- Ir2 La2 P3 Pt2 (I4̄m2), arsenic atom occupying a phosphorus lattice site (5-fold site), 1 in 12: PBEsol (remark: doubtful: it relaxed to a cell whose proportions differ from the given one's by over 8%) average DOS within approximately ±0.4 eV of the Fermi level 0.351 states/eV per atom
- Bi2 Ge3 Te6 (Cm): r2SCAN+rVV10 average DOS within approximately ±0.4 eV of the Fermi level 0.260 states/eV per atom
- Ga2Se3 (I41md), Cl substituting for Se (3-fold site), 1 in 24: PBEsol (remark: doubtful) substitutional energy 0.77 eV
- Mg1 O4 V2 (Imma), selenium atom occupying an oxygen lattice site (next to 2 Mg and 2 V), 1 in 16: r2SCAN a-axis length 6.025 angstrom, lattice parameter b 6.022 angstrom, unit-cell edge length c 8.513 angstrom, average bond length at the dopant site (4 nearest neighbors) 2.394 angstrom, lattice volume change on a per-atom basis 5.127 %
- O4 Sn1 Sr2 (Cmce), hafnium atom occupying a tin lattice site, 1 in 4: HSE06 a-axis length 5.721 angstrom, lattice parameter b 12.52 angstrom, unit-cell edge length c 5.823 angstrom, average bond length at the dopant site (6 nearest neighbors) 2.067 angstrom, lattice volume change on a per-atom basis 0.582 %
- Pb7 S3 Se1 Te3 (Cm), bismuth atom occupying a lead lattice site (site 4 of 7), 1 in 21: HSE06 theoretical largest gap near E_F 0.544 eV, theoretical energy of the lowest unoccupied state relative to the highest occupied state 0.000 eV
- Al1 Co1 Mn2(110) slab (P4mm), 4.0 Å film: PBEsol (remark: doubtful) γ_surf 2.41 J/m^2
- Al1 Hf9 In2 (P4/mmm), neutral aluminum antisite on the indium site, 24-atom cell: HSEsol average DOS within approximately ±0.4 eV of the Fermi level 0.665 states/eV per atom
- Pd1 Y3(100) slab (Pnma), 3.5 Å film: r2SCAN theoretical band gap 0.00 eV; vs measured: bulk Pd1 Y3 (Pnma): band gap = 0 eV (metallic, no gap)
- Ca2HfO4 (Pbam), (100) surface, 5.7 Å film: PBEsol γ_surf 1.50 J/m^2
- CaCO3 (P-1), (001) surface, 12.5 Å film: PBEsol electron affinity χ 1.46 eV
- akimotoite (MgSiO₃), tin atom occupying a silicon lattice site, 1 in 14: DD-RSH-CAM theoretical largest gap near E_F 9.629 eV, theoretical energy of the lowest unoccupied state relative to the highest occupied state 9.629 eV; vs measured: undoped MgSiO3 (enstatite, Pbca): band gap = 8.8 eV (300 K, normal-incidence specular reflectance)
- C3 Si2 W1(100) slab (I4̄m2), 4.7 Å film: LDA (remark: doubtful: the gap is so narrow that the bands may be crossed or inverted) theoretical minimum vertical band gap 0.028 eV
- Cr1 Ta5(100) slab (Cmmm), 9.2 Å film: r2SCAN avg. NN distance r_NN 2.685 angstrom, height difference between the highest and lowest nuclei in the film 6.953 angstrom, minimum nearest-neighbour distance 2.583 angstrom
- Hf2VN2 (C2/m): r2SCAN volume 12.5 Å3/atom
- Al1 In1 P1 Sb1(112̄0) slab (P3m1), 6.4 Å film: vdW-DF2 (remark: doubtful: it includes the strain energy of another functional's geometry) γ_surf 0.52 J/m^2